RbNdTe4 (P4/nbm): calculated and measured properties

Volume
- calculated, PBE: 37.75 Å³/atom
- calculated, HSE06+D3: 34.17 Å³/atom
- calculated, r²SCAN: 37.32 Å³/atom
- calculated, r²SCAN+rVV10: 36.28 Å³/atom
- expt.: 36.10 Å³/atom (diffraction)